Calculated properties

When BaPb3O4 (space group I4mm, No. 107) is calculated with mBJ, the electron effective mass is 1.68 electron masses.
We ran PET-OMat-S (machine-learned potential) on Y2Rh3Al (space group R-3m, No. 166) and found that its bulk modulus is 123 GPa.
When HfGeSi2O8 (space group Immm) is calculated with r2SCAN meta-GGA, the volume is 9 Å³ per atom.
We ran PBEsol+U on layered LiCoO2 and found that its volume is 8 Å³ per atom. Experiment gives it a volume of 8.04 Å³/atom (298 K, diffraction).